Crystal  Symmetry  System  expt.  Functional  Remark  Result
galena (lead monosulfide)  -  under uniaxial strain of +1% in the [110] direction  unstrained PbS (Fm-3m): highest zone-centre phonon = 65 cm⁻¹ (at 300 K)  MACE-MPA-0 (machine-learned potential)  without LO-TO splitting  top optical phonon 28 cm⁻¹
In7PAs4Sb2  #160  -  -  PET-MAD-S 1.6 (machine-learned potential)  without LO-TO splitting  top optical phonon 309 cm⁻¹
LuSbO4  #12  -  -  SevenNet-l3i5 (machine-learned potential)  -  shear modulus (Hill average) 40.84 GPa; Young's modulus (Hill average) 111.1 GPa; Poisson's ratio (Hill average) 0.359; longitudinal speed of sound in a polycrystal 5.305 km/s; transverse speed of sound in a polycrystal 2.485 km/s; elastic Debye temperature 337.0 K
Mg2AsP7  P1  -1% biaxial strain in the (001) plane  -  PET-MAD-S 1.6 (machine-learned potential)  -  energy relative to the unstrained cell 1.392 meV/atom; mean in-plane stress, positive in tension -1.116 GPa
GaScCO  #166  -  -  MACE-MPA-0 (machine-learned potential)  without LO-TO splitting  top optical phonon 543 cm⁻¹
InPt5  #189  (0001) biaxial strain, ε_∥ = +1.6%, ε_⊥ = 0  -  r²SCAN+SOC  -  density of states within about 0.2 eV of the Fermi level 0.928 states/eV per atom; energy relative to the unstrained cell 11.88 meV/atom; mean in-plane stress, positive in tension 7.032 GPa
AlScYN3  #156  under uniaxial strain of +1.6% in the [1-100] direction, other dimensions fixed  -  r2SCAN  -  energy relative to the unstrained cell 3.114 meV/atom; uniaxial stress, positive in tension 5.707 GPa
AlPdPt2  #69  -  -  LAK  -  calculated band gap 0.00 eV